{"formula": "h-boron nitride", "case": "applied [1-100]–[11-20] shear of +2.25%", "xc": "GFN1-xTB (tight binding)", "lowest optical phonon at the zone centre (negative if imaginary) [cm⁻¹]": 18.32}
{"formula": "Pb2Si3C2Ge3", "sg": "R3m, rhombohedral", "xc": "SCAN", "density of states within about 0.2 eV of the Fermi level [states/eV per atom]": 0.185}
{"formula": "double perovskite barium ferromolybdate", "xc": "PBEsol", "density of states within about 0.2 eV of the Fermi level [states/eV per atom]": 0.206, "spin polarisation near the Fermi level [%]": -100, "largest spin moment on one atom [μB]": 3.663, "expt.": "ordered moment = 4.1 μB (for Fe, give or take 0.1, at 10 K, by neutron diffraction, on a powder)"}
{"formula": "wurtzite cadmium(II) telluride", "case": "(0001) biaxial strain, ε∥ = +3%, ε⊥ = 0", "xc": "revPBE", "mean electron effective mass [m_e]": 0.05, "expt.": "unstrained CdTe (zincblende, F-43m): electron mass = 0.11 m_e (300 K)"}